compound	symmetry	case	method	remark	calculated E_gap [eV]	experiment
tetragonal hafnium diselenide (HfSe₂)	I4̄2d	-	hybrid DFT (HSE06)	-	2.67	HfSe2 (CdI2-type layered hexagonal, P-3m1): band gap 1.22 eV (single crystal, 300 K, optical absorption)
monoclinic Ag₂GeHgS₂Te₂	C2	-4.5% uniaxial strain parallel to [010]	r2SCANh	-	0.73	-
Hf3MoGa2	P2/m	-	DFT (r2SCAN)	-	0.00	-
cubic AuInNi	F4̄3m	lattice fixed to that of AuAgIn	DFT (PBEsol)	-	0.00	-
rhombohedral BiRbSTe	R3m	-	hybrid DFT (HSE06)	-	1.94	-
rhombohedral Au₃Bi₂CsRb₂	R3̄m	-	GW (G0W0 from r2SCAN)	-	1.56	-
monoclinic ordered Sc₀.₅Al₀.₂₅Ga₀.₂₅N	C2/m	(001) in-plane biaxial strain of -1.2%	hybrid DFT (HSE06)	-	2.27	-
orthorhombic IrNiPtTi	Pmmm	-	hybrid DFT (HSE06)	-	0.00	-
Au2BrI	P-421m	-	HSE06+D3(BJ)	doubtful: it relaxed to a cell whose proportions differ from the given one's by over 8%	2.67	-
MgGeP2O8	C2/m	+2% uniaxial strain along [001], other dimensions held	B3PW91	-	5.73	-
monoclinic AlGa₂P₂Sb	Cm	-	DFT (r2SCAN)	-	1.08	-
inverse Heusler Fe₂NiSi	-	-	hybrid DFT (HSE06)	-	0.00	-
CdAl2GeN4	I-42m	-	r2SCANh	-	3.31	-
MgCN2	R-3m	+2% biaxial strain in the (0001) plane, other dimensions held	GW (G0W0 from PBEsol)	-	6.05	-
tetragonal SiS2	I-42d	-4.5% uniaxial strain along [001], other dimensions held	EV93	-	3.51	-
monoclinic ordered RbHgTe₀.₅Se₀.₅	C2/m	-	optPBE-vdW	-	1.59	-
tetragonal zinc aluminum telluride (ZnAl₂Te₄)	P4̄2m	-	DD-PBE0	-	2.22	-
rhombohedral BaK₂O₈W₂	R3̄m	-	WC	-	4.81	-
cubic Nb₃Sb	Pm3̄n	-	hybrid DFT (HSE06)	-	0.00	band gap 0 eV (a metal, no gap)
tetragonal BeP₄PbSnZn	I4̄	-	HISS	-	1.29	-
cubic GeLiOsV	F4̄3m	-	DFT-LDA	doubtful: the gap is so narrow that the bands may be crossed or inverted	0.03	-
In2GaAlAs4	Cm	on the lattice of In2GaAlSb4	DFT-LDA	-	0.00	-
La2SbAs	P4/mmm	-	hybrid DFT (HSE06)	-	0.00	-
hexagonal ordered Y₂CS₀.₅Se₀.₅	P6̄m2	-	hybrid DFT (HSE06)	doubtful	0.55	-
monoclinic HfMg₂OS₃	Cm	-	HSE12s	-	3.44	-
tetragonal As₄CdGaInSn	I4̄	-	HISS	-	0.91	-
rhombohedral hafnium disulfide (HfS₂)	R3̄m	at 1.5 GPa	vdW-DF2	-	1.00	HfS2 (P-3m1) at ambient pressure: band gap 1.9 eV
tetragonal Ca₂LiOP	P4/mmm	-	r2SCAN+D3(BJ)	-	0.76	-
trigonal ordered In₀.₅Al₀.₅P	P3m1	-1.5% uniaxial strain parallel to [0001]	M08-SO	-	4.03	In0.5Al0.5P (alloy, F-43m): smallest direct gap 2.61 eV (film, 6e+17 carriers per cm³, p-type cladding layer in laser structure, photoreflectance)
CrB-type titanium monoboride	-	-	DFT (r2SCAN)	-	0.00	TiB (Pnma): band gap 0 eV (a metal, no gap)
orthorhombic AgAu₃P₂Sb₂Sr₄	Imm2	-	HSE12s	-	0.00	-
tetragonal AuRu₂Y₃	P4/mmm	-	DFT (r2SCAN)	-	0.00	-